Formula; Space group; System; measured; Functional; Result
titanium silicide TiSi; No. 221; -; TiSi (yeite, FeB type, Pnma): density = 4.24 g/cm³ (single crystal, calculated from EBSD cell and empirical formula); GGA-PBE; "theoretical density 4.18 g/cc; signed distance to the hull of all other phases (positive above) 502 meV per atom; energy of cohesion 5.19 eV per atom; DOS at the Fermi level 1.57 per eV per atom"
copper cadmium oxide Cu2CdO4; No. 13; -; -; r2SCAN+rVV10; "theoretical density 5.99 g/cc; signed distance to the hull of all other phases (positive above) 124 meV per atom; energy of cohesion 3.80 eV per atom"
zinc indium sulfide ZnIn2S4; No. 20; spin-paired calculation; ZnIn2S4 (R3m): volume = 22.90 Å³/atom (diffraction); r2SCAN+rVV10; cell volume per atom 24.1 Å^3/atom
lutetium zirconium oxide Lu2Zr3O9; No. 1; -; -; r²SCAN; total magnetic moment per atom 0.00 Bohr magnetons per atom